Simulation summary

compound & symmetry & theory & remark & result & measured \\
\hline
M'-type YTaO$_4$ & - & r2SCAN & - & heat of formation -3.6 eV per atom & formation enthalpy = -2067 kJ/mol (M' monoclinic, powder, 298 K, oxide melt solution calorimetry with literature oxide enthalpies) \\
Hf3N4 & Pnma & r2SCAN+rVV10 & - & atomic volume 12 Å^3/atom & Hf3N4 (I-43d): volume = 10.75 Å³/atom (diffraction) \\
Sb$_4$Te$_2$Se(10$\bar{1}$7) surface & R$\bar{3}$m, No. 166 & r2SCAN+D4 & perhaps lowered by a distortion & surface energy γ 0.4 J/m² & - \\
Bi$_2$MgSe$_4$ & R$\bar{3}$m, No. 166 & a photodiode's simulation (drift-diffusion, with HSE06's gap and carriers and r2SCAN+rVV10's spectrum) & - & photodetector bandwidth 7.65 GHz; bandwidth × quantum efficiency 7.64 GHz; saturation current density J$_{sat}$ 1472.7 A/cm²; QE at 850 nm 100 % & - \\